Computed values

- Nb1 O4 Y1 (space group I41/amd): DFT (PBEsol) lowest optical phonon frequency at Γ (imaginary shown as negative) 84.71 1/cm, direction-averaged optical dielectric constant 4.086, isotropic average of the lattice thermal conductivity tensor at room temperature 3.209 W/m-K, lattice thermal conductivity perpendicular to the c axis at room temperature 3.080 W/m-K, c-axis phonon thermal conductivity κ_ph at room temperature 3.467 W/m-K, average lattice thermal conductivity of the isotopically pure crystal at room temperature 3.210 W/m-K
- Mg4 O1 Se3 (space group P-43m): DFT (r2SCAN) lowest optical phonon frequency at Γ (imaginary shown as negative) 87.45 1/cm
- Co1 H6 Y1 (space group R-3m): DFT (r2SCAN) orientationally averaged effective hole mass (harmonic average) 0.412 mₑ
- hcp Cd, -2.25% strain along [11-20], no Poisson relaxation: DFT (r2SCAN) density of states within about 0.2 eV of the Fermi energy 0.247 states/eV per atom, directionally averaged bare plasma frequency 7.979 eV, directionally averaged resistivity–mean free path product 12.47 10⁻¹⁶ Ω m², strain-induced change in total energy 3.185 meV/atom, uniaxial normal stress (compression negative) -2.360 GPa
- CaZnAsN (space group P4/nmm), on the lattice of CaNiAsN: BEEF-vdW density of states within about 0.2 eV of the Fermi energy 0.215 states/eV per atom
- Ge1 Mn5 (space group P-3m1): hybrid DFT (HSE06) second-order elastic constant C13 15.95 GPa, second-order elastic constant C33 135.9 GPa, second-order elastic constant C44 23.94 GPa, largest atomic spin magnetic moment 4.209 μB, Poisson's ratio ν_H in the Hill approximation 0.283, longitudinal wave speed c_L in a polycrystal 4.130 km/s
- O1 Sr1 Te1 Zn1 (space group P63mc), ε_biax = -1.5% in the (10-10) plane: HSE06+BSE refractive index n at 589 nm with electron-hole interaction 2.731
- Ta2NbV2N5 (space group P3m1): PET-OMAD-S (machine-learned potential) second-order elastic constant C44 199.0 GPa, Poisson's ratio ν_H in the Hill approximation 0.222, longitudinal wave speed c_L in a polycrystal 7.484 km/s, polycrystalline transverse sound velocity 4.476 km/s, θ_D^el 688.8 K
- chalcopyrite ZnSiAs2 (space group I-42d), at a pressure of 3 GPa: hybrid DFT (HSE06) calculated energy band gap 1.75 eV; vs experiment: ZnSiAs2 (I-42d) at ambient pressure: band gap 1.7 eV
- B7 N4 P3 (space group I-4m2): DFT (r2SCAN) unit cell dimension a 2.851 angstrom, c 28.05 angstrom, volumetric mass density 3.271 g/cm^3, nearest-neighbor distance averaged over all atoms 1.730 angstrom, shortest bond length from N to its first coordination sphere 1.659 angstrom, longest center-to-vertex distance in the N coordination polyhedron 1.669 angstrom
- Ca1 Hg1 Te4 Zn2 (space group I-4): DFT (r2SCAN) (remark: without LO-TO splitting) highest Γ-point phonon frequency 202 1/cm
- In1 O1 (space group Immm): hybrid DFT (HSE06) calculated lowest direct bandgap 1.617 eV
- Mg2SSe (space group P-4m2), -1.2% uniaxial strain along [001]: DD-PBE0 calculated lowest direct bandgap 4.380 eV
- ordered Sn0.4Ge0.6Se0.2Te0.8 (space group R3m), ε_biax = -1.6% in the (11-20) plane: revPBE0+SOC calculated lowest direct bandgap 0.884 eV
- HfFeIrGa (space group F-43m): DFT (LDA) enthalpy of formation -0.67 eV/atom
- V1 W2 Zr1 (space group P4/mmm), lattice parameters set to NbVW2 values: DFT (PBEsol) (remark: without LO-TO splitting) highest Γ-point phonon frequency 324 1/cm